{"compound": "PtRhO4", "space_group": "I4_1md", "method": "HSE06 hybrid DFT", "maximum absolute local magnetic moment on Rh (atomic-sphere integration) [μB]": 0.45, "maximum absolute local magnetic moment on O (atomic-sphere integration) [μB]": 0.16}
{"compound": "Li4MnGeO6", "space_group": "C2", "method": "HSE06 hybrid DFT", "maximum absolute local magnetic moment on Mn (atomic-sphere integration) [μB]": 2.64}
{"compound": "Na2VBr4", "space_group": "Cmmm", "method": "HSE06 hybrid DFT", "maximum absolute local magnetic moment on V (atomic-sphere integration) [μB]": 2.62}
{"compound": "CaGeIrO5", "space_group": "C2/c", "method": "HSE06 hybrid DFT", "maximum absolute local magnetic moment on Ir (atomic-sphere integration) [μB]": 0.36}
{"compound": "PaGeSe3", "space_group": "Pmc2_1", "method": "HSE06 hybrid DFT", "maximum absolute local magnetic moment on Pa (atomic-sphere integration) [μB]": 0.81}
{"compound": "Rb2MnBr4", "space_group": "I4/mmm", "method": "HSE06 hybrid DFT", "maximum absolute local magnetic moment on Mn (atomic-sphere integration) [μB]": 4.51}
{"compound": "CsTlNiF6", "space_group": "Imma", "method": "HSE06 hybrid DFT", "maximum absolute local magnetic moment on Ni (atomic-sphere integration) [μB]": 1.74}
{"compound": "CsMn2F6", "space_group": "Imma", "method": "HSE06 hybrid DFT", "maximum absolute local magnetic moment on Mn (atomic-sphere integration) [μB]": 4.13, "maximum absolute local magnetic moment on F (atomic-sphere integration) [μB]": 0.10}
{"compound": "Tl2Fe(SO4)2·6H2O Tutton salt", "method": "HSE06 hybrid DFT", "maximum absolute local magnetic moment on Fe (atomic-sphere integration) [μB]": 3.49}
{"compound": "PbGa2UBr8", "space_group": "P2/m", "method": "HSE06 hybrid DFT", "maximum absolute local magnetic moment on U (atomic-sphere integration) [μB]": 1.94}
{"compound": "In2VF6", "space_group": "P2_1/c", "method": "HSE06 hybrid DFT", "maximum absolute local magnetic moment on V (atomic-sphere integration) [μB]": 1.52, "maximum absolute local magnetic moment on In (atomic-sphere integration) [μB]": 0.11}
{"compound": "Sr2PtN2", "space_group": "I4/mmm", "method": "HSE06 hybrid DFT", "maximum absolute local magnetic moment on Pt (atomic-sphere integration) [μB]": 0.58, "maximum absolute local magnetic moment on N (atomic-sphere integration) [μB]": 0.42}
{"compound": "PdTcO5", "space_group": "P1", "method": "HSE06 hybrid DFT", "maximum absolute local magnetic moment on O (atomic-sphere integration) [μB]": 0.57}
{"compound": "Ca3Cr2O7", "space_group": "I4/mmm", "method": "HSE06 hybrid DFT", "maximum absolute local magnetic moment on Cr (atomic-sphere integration) [μB]": 1.62}
{"compound": "calcite-type nickel carbonate", "method": "HSE06 hybrid DFT", "maximum absolute local magnetic moment on Ni (atomic-sphere integration) [μB]": 1.74, "experiment": "ordered moment 1.9 μB (for Ni, at 4.5 K, by neutron diffraction, on a powder)"}
{"compound": "Al2MoF9", "space_group": "P-3m1", "method": "HSE06 hybrid DFT", "maximum absolute local magnetic moment on Mo (atomic-sphere integration) [μB]": 1.75}
{"compound": "Rb4CuSi2O7", "space_group": "P-1", "method": "HSE06 hybrid DFT", "maximum absolute local magnetic moment on Cu (atomic-sphere integration) [μB]": 0.69}
{"compound": "VICl", "space_group": "C2/m", "method": "HSE06 hybrid DFT", "maximum absolute local magnetic moment on V (atomic-sphere integration) [μB]": 2.54}
{"compound": "Y2RuPtC", "space_group": "P4/mmm", "method": "HSE06 hybrid DFT", "maximum absolute local magnetic moment on Ru (atomic-sphere integration) [μB]": 0.28}
{"compound": "K3WF8", "space_group": "Cmc2_1", "method": "HSE06 hybrid DFT", "maximum absolute local magnetic moment on W (atomic-sphere integration) [μB]": 0.48}
{"compound": "RbCu2H3Se2O10", "space_group": "C2/m", "method": "HSE06 hybrid DFT", "maximum absolute local magnetic moment on Cu (atomic-sphere integration) [μB]": 0.78}
{"compound": "Rb2Co(SeO4)2·6H2O Tutton's salt", "method": "HSE06 hybrid DFT", "maximum absolute local magnetic moment on Co (atomic-sphere integration) [μB]": 2.65}
{"compound": "KPb2UCl8", "space_group": "P2/m", "method": "HSE06 hybrid DFT", "maximum absolute local magnetic moment on U (atomic-sphere integration) [μB]": 2.72}
{"compound": "NiCmO3", "space_group": "Pnma", "method": "HSE06 hybrid DFT", "maximum magnitude of the sphere-integrated Cm moment [μB]": 6.39, "maximum absolute local magnetic moment on Ni (atomic-sphere integration) [μB]": 1.23}
{"compound": "TlRuH2Cl8", "space_group": "P-1", "method": "HSE06 hybrid DFT", "maximum absolute local magnetic moment on Ru (atomic-sphere integration) [μB]": 0.75}
{"compound": "Sr7CaCo2Fe6O24", "space_group": "Amm2", "method": "HSE06 hybrid DFT", "maximum absolute local magnetic moment on Fe (atomic-sphere integration) [μB]": 3.52, "maximum absolute local magnetic moment on Co (atomic-sphere integration) [μB]": 2.76, "maximum absolute local magnetic moment on O (atomic-sphere integration) [μB]": 0.21}
{"compound": "FrMoBr6", "space_group": "C2/c", "method": "HSE06 hybrid DFT", "maximum absolute local magnetic moment on Mo (atomic-sphere integration) [μB]": 0.81}
{"compound": "Cu3Se2", "space_group": "R32", "method": "HSE06 hybrid DFT", "maximum absolute local magnetic moment on Se (atomic-sphere integration) [μB]": 0.16, "maximum absolute local magnetic moment on Cu (atomic-sphere integration) [μB]": 0.14}
{"compound": "AgRh5Se8", "space_group": "F-43m", "method": "HSE06 hybrid DFT", "maximum absolute local magnetic moment on Rh (atomic-sphere integration) [μB]": 1.15}
{"compound": "Bi2FeF8", "space_group": "C2/m", "method": "HSE06 hybrid DFT", "maximum absolute local magnetic moment on Fe (atomic-sphere integration) [μB]": 3.52}
{"compound": "strontium nickel niobate (Sr3NiNb2O9)", "space_group": "P-3m1", "method": "HSE06 hybrid DFT", "maximum absolute local magnetic moment on Ni (atomic-sphere integration) [μB]": 1.72}
{"compound": "NaZrBr4", "space_group": "P2/m", "method": "HSE06 hybrid DFT", "maximum absolute local magnetic moment on Zr (atomic-sphere integration) [μB]": 0.49}